First-principles data

[ensemble Monte Carlo (on r²SCAN's valleys corrected by HSE06)] spinel magnesium orthogermanate: mean velocity of electrons over their first 50 nm at 300 kV/cm = 1.65 10⁷ cm/s, drift velocity of electrons at 300 kV/cm = 1.70 10⁷ cm/s
[r2SCAN meta-GGA] PbIr2O6 in P-31m: shear modulus = 44 GPa, Young's modulus = 114 GPa
[r2SCAN meta-GGA] (31-3)-oriented Ag5Au5Zn2 surface in C2/m: surface energy = 0.92 J/m²
[r2SCAN meta-GGA] Tm3PbC in Pm-3m: plasma energy in r2SCAN = 3.55 eV, resistivity at 300 K of a square wire 8 nm wide in r2SCAN = 58.9 μΩ cm, phonon-limited resistivity at 77 K by Ziman's formula = 5.57 μΩ cm, Drude lifetime of the electrons at 300 K in r2SCAN = 12.8 fs, rise of the phonon-limited resistivity with temperature at 300 K in r2SCAN = 0.370 % per K, ratio of the highest to the lowest resistivity by direction in r2SCAN = 1.00
[perturbation theory (r²SCAN)] Pb2P2S6 (lead thiohypodiphosphate) in P2_1/c: electronic permittivity, as AMSET was given it = 7.2
[r²SCAN+rVV10] PbSe (lead(II) selenide) in Cmcm, (010) surface plane: ionization potential = 4.56 eV
[r²SCAN+rVV10] (210)-oriented BaInAs surface in Pnma: work function = 3.21 eV
[r2SCAN meta-GGA] LiSc2Mg8 in I4/mmm (remark: the magnetic order is undecided): net moment = 0.13 μB per atom
[phonons alone in r²SCAN, at 300 K] Sc3AlB4 in Pmmm: mean free path of electrons at 300 K in r2SCAN, with any correction for spin-orbit coupling = 12.4 nm, phonon-limited resistivity at 300 K = 15.96 μΩ cm
[HSE06 hybrid DFT] Sr3P2O2S6 in P-3m1: net moment = 0.00 μB per atom
[r2SCAN meta-GGA] Fe3Si in Pm-3m: shear modulus = 79 GPa, Young's modulus = 206 GPa [measured: Fe3Si (Fm-3m): shear modulus 88 GPa (experimental value quoted from Rausch and Kayser), Young's modulus 228 GPa (experimental value quoted from Rausch and Kayser)]
[r²SCAN+D4] SiTe in Pnma, (011) surface: ionization potential = 4.62 eV
[r2SCAN meta-GGA] Co2ZnSi in Fm-3m: chroma C* = 6, lightness L* = 75.4, redness a* = -1, yellowness b* = 6, least plasma energy over polarisations = 3.78 eV, ratio of the second-greatest to the greatest of the three principal plasma energies = 1
[DFT (PBEsol)] Mn2Fe3Al4 in P-3m1: volume = 11.8 Å³ per atom
[r²SCAN+U] inverse trirutile Cr2WO6 in P4_2/mnm: net moment = 0.00 μB per atom
[r2SCAN meta-GGA] (010)-oriented Na3AlAs2 surface in Ibam: surface energy = 0.34 J/m²
[HSE06 hybrid DFT] Na2SrCl4 in Cmcm: computed least direct gap = 6.39 eV
[r²SCAN, from the optical spectrum] Ca2Pd2Bi in Immm: plasma energy of the free electrons = 3.76 eV
[r2SCAN meta-GGA] YZnPO in P4/nmm: lattice thermal conductivity in its best direction at 300 K by the Boltzmann equation in r2SCAN = 9.65 W/(m K), rise in the lattice thermal conductivity in r2SCAN at 300 K with one isotope of each element = 1.42 %
[r2SCAN meta-GGA] (001)-oriented MgV2Mo2S8 surface in Imm2: surface energy = 0.41 J/m²
[G0W0 with spin-orbit coupling] CdAl4As4S in Cm: computed band gap = 2.75 eV
[fully quasi-harmonic phonons in HSE06 (with r²SCAN's k-mesh correction)] wolframite-type ScNbO4 in P2/c: mean linear thermal expansion at 300 K in the full quasi-harmonic approximation by HSE06 = 4.6 10⁻⁶/K
[r2SCAN meta-GGA] CsSrSiO3(OH) in P2_1, (010) surface plane (remark: may be polar): surface energy = 0.55 J/m²
[r2SCAN meta-GGA] (041)-oriented SrZn4Ge2 surface in Cmmm: work function = 3.59 eV
[r²SCAN+rVV10] Ag2HgSiTe4 in I-4: lattice thermal conductivity along a at 300 K by the Boltzmann equation in r2SCAN = 0.38 W/(m K), lattice thermal conductivity along b at 300 K by the Boltzmann equation in r2SCAN = 0.38 W/(m K), lattice thermal conductivity along c at 300 K by the Boltzmann equation in r2SCAN = 0.32 W/(m K), free path beyond which half of the heat is carried at 300 K by the Boltzmann equation in r2SCAN = 4.3 nm, mean lattice thermal conductivity with one isotope of each element at 300 K by the Boltzmann equation in r2SCAN = 0.36 W/(m K), share of the heat-carrying phonons' scattering that is by four-phonon collisions at 300 K by the Boltzmann equation in r2SCAN = 39.1 %
[r²SCAN+rVV10] antifluorite Na2S in Fm-3m: shear modulus = 20 GPa, Young's modulus = 49 GPa
[r2SCAN meta-GGA] Zr4Al2S in C2/m: bulk modulus = 119 GPa
[a photodiode's simulation (drift-diffusion, with G0W0's gap, HSE06's carriers and r²SCAN+rVV10's spectrum)] KIrS2 in R-3m, wavelength: 850, thickness: 1000, diameter: 20, bias: 1, gap: G0W0, bands: hse06 (remark: for evenly absorbed light, since the calculation absorbs none): photodiode bandwidth = 3.942 GHz, saturation current density = 666.6 A/cm²
[DFT (PBEsol)] MnCo in Pm-3m: mean spin polarisation of a current that phonons alone scatter = 1 %, largest spin polarisation along any direction of a current that phonons alone scatter = 1 %, size of the mean spin polarisation of a current that phonons alone scatter = 1 %, phonon-limited resistivity at 300 K along the best direction = 7.52 μΩ cm
[r2SCAN meta-GGA] FeZrSbO6 in P312: volume = 11.6 Å³ per atom
[r2SCAN meta-GGA] KPdP in P2_13: shear modulus = 21 GPa, Young's modulus = 57 GPa
[rev-vdW-DF2] PdTeBrCl in P-1: volume = 25.1 Å³ per atom